According to DFT (PBE), PbSb2O6 (space group P-31m) has an elastic constant C44 of 36.23 GPa, a Poisson's ratio (Hill average) of 0.300, a longitudinal speed of sound in a polycrystal of 4.757 km/s, a transverse speed of sound in a polycrystal of 2.542 km/s and an elastic Debye temperature of 337.6 K.

According to DFT (r2SCAN), the (001) surface of CoTa2O6 (space group P42/mnm) (9.0 Å film) has an electron affinity of 5.02 eV.

At the DFT (LDA) level, hcp Cs(0001) (film 4.4 angstroms in thickness) shows a surface energy of 0.08 J/m2.

According to DFT (PBE), FeNi<sub>3</sub>(100) (space group I4/mmm, #139) (film 5.3 angstroms in thickness) has a net magnetic moment of 1.26 μB/atom.

At the HSE06@PBE level, HfSO<sub>5</sub> (space group Pnma, #62) shows a theoretical band gap of 6.11 eV.

At the DFT (PBE) level, the (001) surface of YTaO4 (space group P21/c) (11.3 Å film) shows an ionization energy of 6.11 eV.

At the PW91 level, Ta<sub>2</sub>Si(101) (space group I4/mcm, #140) (film 9.8 angstroms in thickness) shows a density of states within about 0.2 eV of the Fermi level of 0.853 states/eV per atom.

At the DFT (PBE) level, Cd₆TeSSe₄ (space group Cm, no. 8) shows a volume of 30.2 Å³/atom.

At the PBE+D3(BJ) level, AuBr (space group P4<sub>2</sub>/ncm, #138) shows a theoretical smallest direct gap of 1.522 eV.

According to DFT (PBEsol), Al<sub>2</sub>Ga<sub>3</sub>As<sub>4</sub>Sb (space group R3m, #160) has an elastic constant C44 of 33.67 GPa.

According to r²SCAN+D3(BJ), a neutral native Ge interstitial in SnGeS<sub>4</sub> (space group P3m1, #156) (cell size N<sub>atoms</sub> = 24) (remark: doubtful: the moment doesn't fit the electron count, so bands are partly filled on this k-mesh) has a net spin moment of the cell of 0.659 μB and a largest spin moment on one atom of 0.105 μB.

At the DFT (PBEsol) level, C substituting for N (site 3 of 5) in GaAl2B2N5 (space group R3m) (20% C) (remark: doubtful) shows a theoretical widest gap near the Fermi level of 0.745 eV.

At the MACE-MPA-0 (machine-learned potential) level, Al<sub>5</sub>Mo(10-10) (space group P6<sub>3</sub>22, #182) (film 4.2 angstroms in thickness) shows a surface energy of 1.84 J/m2.

At the r²SCAN+D3(BJ) level, a 2D form of tetragonal BiOI (2L) shows an ionization energy of 6.58 eV.

At the DFT (PBEsol) level, a (110)-oriented film of AuHf<sub>2</sub> (thickness t ≈ 9 Å) shows a density of states within about 0.2 eV of the Fermi level of 1.323 states/eV per atom.

According to MACE-MPA-0 (machine-learned potential), HfTiSrBaO<sub>6</sub> (space group I-4, #82) (remark: doubtful: the cell and its end members may not have kept one structure) has an energy of mixing from Sr2TiHfO6 and Ba2TiHfO6 in the I4/m structure of 9.337 meV/atom.

According to MACE-MPA-0 (machine-learned potential), CuNi<sub>2</sub>Te<sub>4</sub> (space group Fd-3m, #227) has a volume of 22.9 Å³/atom.

At the vdW-DF-C09 level, Ge<sub>2</sub>SiN<sub>4</sub>(010) (space group P2<sub>1</sub>/m, #11) (film 7.5 angstroms in thickness) shows an ionization energy of 5.83 eV.

At the DFT (PBEsol) level, a neutral vacant Se site (3-fold site) in a sheet of Sb<sub>2</sub>Se<sub>3</sub> (selenium-rich, 35 atoms/cell) shows a formation energy of 1.31 eV.

According to revPBE, Ni<sub>4</sub>La<sub>2</sub>SiGe<sub>3</sub> (space group Amm2, #38) (remark: doubtful: it includes the strain energy of another functional's geometry) has an energy of mixing from LaNi2Ge2 and LaNi2Si2 in the I4/mmm structure of -2.302 meV/atom.

In the lab, Mo (Im-3m) shows a = 3.147 Å (bcc, high-purity compact metal). At the DFT (PBE) level, body-centered cubic Mo shows a lattice constant a of 3.163 Å.

At the HSE03 level, double perovskite LaNaCs<sub>2</sub>Cl<sub>6</sub> shows a theoretical widest gap near the Fermi level of 6.363 eV and a theoretical gap between filled and empty levels of 6.363 eV.

According to PET-OMAD-S (machine-learned potential), TaVB4 (space group Immm) has a shear modulus (Hill average) of 215.7 GPa, a Young's modulus (Hill average) of 506.6 GPa, a highest zone-centre vibration of the computed cell of 874.6 cm⁻¹, a Poisson's ratio (Hill average) of 0.174, a longitudinal speed of sound in a polycrystal of 7.777 km/s and a transverse speed of sound in a polycrystal of 4.884 km/s.

At the r²SCAN+rVV10 level, a sheet of In2SeS (space group R3m) (3 layers) (remark: doubtful) shows an electron affinity of 4.88 eV.

At the DFT (PBE) level, the (100) surface of In2GaSb3 (space group I-4m2) (9.2 Å film) shows a surface energy of 0.38 J/m2.

At the PW91 level, Sn<sub>3</sub>Si<sub>2</sub>GeC<sub>6</sub> (space group Cm, #8) (remark: doubtful: it includes the strain energy of another functional's geometry) shows an energy of mixing from SnSiC2 and SnGeC2 in the R3m structure of -2.257 meV/atom.

Experiment gives Ge2SSe (alloy, Pnma) an ionisation energy of 5.6 eV (XPS). According to HSE06@PBE, a 2D form of Ge<sub>2</sub>SSe (space group Pmc2<sub>1</sub>, #26) (2L) (remark: doubtful) has an ionization energy of 4.91 eV.

At the SevenNet-0 (machine-learned potential) level, Sc<sub>2</sub>BiSbSe<sub>2</sub>Te<sub>4</sub> (space group Pm, #6) shows a formation energy of -0.76 eV/atom.

According to HSE06@PBE, α-GaAgO<sub>2</sub>(11-20) (film 7.5 angstroms in thickness) has an ionization energy of 6.20 eV.

According to SCC-DFTB (tight binding), the (11-20) surface of Ag (space group R-3m) (4.3 Å film) has a density of states within about 0.2 eV of the Fermi level of 0.342 states/eV per atom.

At the DFT (PBEsol) level, ZrHfSi<sub>2</sub>(010) (space group Pmc2<sub>1</sub>, #26) (film 10.5 angstroms in thickness) shows a mean distance to the nearest neighbour of 2.552 Å, a distance between the film's outermost nuclei of 9.434 Å and a shortest distance between two atoms of 2.406 Å.

At the DFT (LDA) level, NiCoFe<sub>2</sub>(110) (space group P4/mmm, #123) (film 6.8 angstroms in thickness) shows a density of states within about 0.2 eV of the Fermi level of 1.519 states/eV per atom, a spin polarisation near the Fermi level of -8.01 % and a largest spin moment on one atom of 2.576 μB.